Calculated properties

PET-OMAD-S (machine-learned potential) gives a neutral C interstitial in ScTaH2 (Pmmm) (32-atom cell, from the pure elements) a ΔE_f of 0.17 eV.

When C (Fd-3m) is measured, the volume is 5.67 Å³/atom (313 K, diffraction). Tersoff (force field) gives M-carbon (C) a V/N of 6.1 Å^3/atom.

DFT-PBE gives the (001) surface of SnZrO₄ (I4₁/amd, tetragonal) (6.9 Å film) a theoretical bandgap of 0.00 eV.

Experimentally, CrN (Fm-3m) has a density of 6.18 g/cm³ (X-ray). DFT-PBE predicts that chromium nitride (P6̄m2, hexagonal) has a lattice constant a of 2.679 angstrom, a c-axis length of 2.594 angstrom, a mass density of 6.796 g cm⁻³, an avg. NN distance r_NN of 2.019 angstrom and a closest atom–atom distance of 2.019 angstrom.

HSE06@PBE predicts that Ge3Si3N8 (R3) has a theoretical widest gap in the density of states around E_F of 4.593 eV and a theoretical occupied-unoccupied gap of 4.593 eV.

rVV10 predicts that a sheet of H2CrO2 (Cmc21) (1 layer) (remark: not the ground state) has a maximum site-projected spin moment of 2.930 μB.

SCAN predicts that Hf4Tl3 (P6/mmm) (remark: doubtful: it includes the strain energy of another functional's geometry) has an E_f of 0.06 eV atom⁻¹.

MACE-MPA-0 (machine-learned potential) predicts that the (110) surface of cubic zirconium nitride (6.4 Å film) has a γ_surf of 2.39 J m-2.

PET-MAD-S 1.6 (machine-learned potential) gives SnGe₂SeTe₂ (P3m1, trigonal) a G_VRH of 20.39 GPa, a Young's modulus E in the Hill approximation of 49.25 GPa, a Poisson's ratio (Voigt–Reuss–Hill average) of 0.207, a longitudinal sound velocity v_l (polycrystalline) of 3.073 km/s, an aggregate shear-wave velocity V_S of 1.867 km/s and a Debye temperature Θ_D from the average sound velocity of 201.5 K.

DFT-r2SCAN predicts that MoWN (I4̄m2, tetragonal) has a lattice constant a of 4.278 angstrom, a c-axis length of 7.904 angstrom, a mass density of 13.49 g cm⁻³, an avg. NN distance r_NN of 2.104 angstrom and a closest atom–atom distance of 2.083 angstrom.

MS2 gives a nanosheet of rhombohedral boron nitride (2 layers) (remark: doubtful) a VBM depth below vacuum of 5.83 eV.

DFT-PBEsol predicts that Rb₂KB₂Ta₃O₁₂ (Amm2, orthorhombic) has a mean interatomic distance between rubidium and its 17 nearest neighbouring atoms of 3.095 angstrom.